First-principles data

Calculations on orthorhombic Ti4InN2 [Cmcm] with r²SCAN yield a bulk modulus of 177 GPa.
Calculations on the (102) surface plane of tetragonal KBa8Ag7Te8F8 [I-4m2] with r²SCAN+rVV10 yield a surface energy of 0.47 J/m2.
Calculations on the (213) surface plane of tetragonal K2C2 [I41/acd] with r²SCAN+rVV10 (remark: perhaps lowered by a distortion) yield a surface energy of 0.37 J/m2.
With r²SCAN, we obtain for orthorhombic Sr3Ni2In3 [Cmcm] a net moment of 0.00 μB/atom.
With r²SCAN, we obtain for tetragonal Cu4Hg8Ga3IrS16 [I-4] a shear modulus of 18 GPa and a Young's modulus of 51 GPa.
Calculations on monoclinic Zn(IO3)2 [P21] with derived from a search for surface states (r²SCAN) yield a share of the crystal's semilocal gap that the face keeps of 99 %.
Calculations on monoclinic Nd5As2O10Cl [C2/m] with r²SCAN+rVV10 yield an electrons' distance to the next band at their edge of 0.41 eV, a holes' least distance to the next band, among the states near their edge of 0.21 eV, a hole mass in the lightest direction of 2.75 mₑ, a hole mass in the heaviest direction of 6.13 mₑ, a distance from the holes' edge to the other spin's of 0.00 eV and a holes' distance to the next band at their edge of 0.42 eV.
With r²SCAN, we obtain for a dilute Sb solute in YGe2 [Cmmm] a heat of solution of Sb of -0.42 eV, a heat of solution of Sb at saturation of 0.32 eV and a change of volume by one atom of Sb of 8.0 Å³.
With r²SCAN+rVV10, we obtain for cubic Cs2RbSbCl6 [Fm-3m] a net moment of 0.00 μB/atom.
Calculations on 2H-WTe2 with r²SCAN+D4 yield a density of 9.38 g/cm³ and an energy above competing phases of 31 meV/atom. In experiments on WTe2 (orthorhombic, Pmn21), the density is 9.43 g/cm³ (298 K).
Calculations on the (10-10) surface plane of hexagonal ThHg3 [P63/mmc] with r²SCAN (remark: on (10−10), N next to Th, H to Hg and Th) yield a barrier to splitting adsorbed NH3 in r2SCAN of 1.26 eV, a barrier to splitting gaseous NH3 in r2SCAN of 0.41 eV, an energy of NH3's fragments side by side in r2SCAN of -0.26 eV and a transition-state energy for splitting NH3 in r2SCAN of 0.412 eV.
Calculations on TaIrZn [Cmcm] with r²SCAN yield a volume of 15.7 Å³/atom.
With HSE06, as a correction to r²SCAN, we obtain for the (10-10) surface of SrGe4O9 [P321] (remark: a learned potential puts a cut that couldn't be used 0.25 J/m² lower) an electron affinity by HSE06 of 3.95 eV and an ionisation energy by HSE06 at the most stable face of 9.17 eV.
Calculations on monoclinic Hf2Ni4Cu3 [C2/m] with r²SCAN yield an energy of formation of -0.32 eV/atom.
With r²SCAN+rVV10, we obtain for the (100) surface of SiTeS [P21/c] a semilocal ionisation energy of 5.46 eV and a semilocal electron affinity of 3.73 eV.
Calculations on the (001) surface plane of tetragonal Ta2WSn [P42/mmc] with r²SCAN yield a work function of 4.21 eV.
Calculations on the (103) surface plane of orthorhombic WReB [Fmmm] with r²SCAN yield a work function of 4.98 eV.
With HSE06, we obtain for Zr6Ga2O [Fm-3m] a computed band gap of 0.14 eV.
With HSE06, we obtain for wolframite InTaO4 [P2/c] a bulk modulus in HSE06 of 192 GPa, a shear modulus in HSE06 of 78 GPa and a Young's modulus in HSE06 of 205 GPa. In experiments on it, the bulk modulus is 179 GPa (powder, X-ray diffraction under pressure).
Calculations on the (100) surface plane of cubic Mg3InN [Pm-3m] with the study of adsorption in BEEF-vdW (on RPBE's structures) yield a spread of the adsorption energy of Cl over BEEF-vdW's ensemble of 0.29 eV.
Calculations on the (0001) surface plane of Ta2AlC MAX phase [P63/mmc] (sites: 2) with RPA, on RPBE's structures yield an adsorption energy of CO in the RPA of -2.18 eV.
With r²SCAN, we obtain for tetragonal YCu6Si2 [P4/mmm] an energy of the cheapest swap of two unlike atoms of 0.46 eV.
Calculations on Tc at the W position in 2H-WS2 [P63/mmc] with the study of a defect (r²SCAN+rVV10, against HSE06's band edges, with one trapped carrier's self-interaction removed) yield a defect's formation energy in mid-gap, under the growth that favours it of 0.81 eV.
Calculations on monoclinic Y8WSi7O28 [Cm] with r²SCAN0 yield a density of 4.42 g/cm³ and an energy above competing phases of 52 meV/atom.
With r²SCAN, we obtain for cubic ScHf3N [Pm-3m] a density of 10.76 g/cm³, an energy above competing phases of 162 meV/atom, a cohesive energy of 6.30 eV/atom and a states at Fermi level of 0.99 per eV per atom.
With r²SCAN, we obtain for hexagonal YCo3B2 [P6/mmm] a density of 7.40 g/cm³, an energy above competing phases of 34 meV/atom, a cohesive energy of 5.52 eV/atom and a states at Fermi level of 0.32 per eV per atom.
Calculations on the (110) surface of MgHg2 [I4/mmm] with r²SCAN yield a surface energy of 0.34 J/m2.
With r²SCAN, we obtain for La3SiO2N3 [Fmm2] a density of 6.69 g/cm³, an energy above competing phases of 27 meV/atom and a cohesive energy of 6.39 eV/atom.
With r²SCAN, we obtain for hexagonal Mg3BN3 a density of 2.41 g/cm³, an energy above competing phases of 16 meV/atom and a cohesive energy of 4.71 eV/atom. When Mg3BN3 (P63/mmc) is measured, the density is 2.4 g/cm³ (hexagonal, Mg3BN3(I), low-pressure phase, calculated from lattice parameters).
With HSE06 with spin-orbit coupling where it matters, at 300 K, we obtain for rhombohedral LuGa(BO3)2 [R-3] a density-of-states mass of the electrons in HSE06 of 0.60 mₑ.
With r²SCAN, we obtain for AuHg [P63/mmc] an energy of formation of -0.03 eV/atom.
Calculations on the (100) surface plane of MgAl2O4 spinel [Fd-3m] with r²SCAN+rVV10 yield a surface energy of 1.59 J/m2. Experiment gives MgAl2O4 (spinel, Fd-3m) a mean surface energy of 1.8 J/m² (surface enthalpy, derived indirectly, oxide melt solution calorimetry).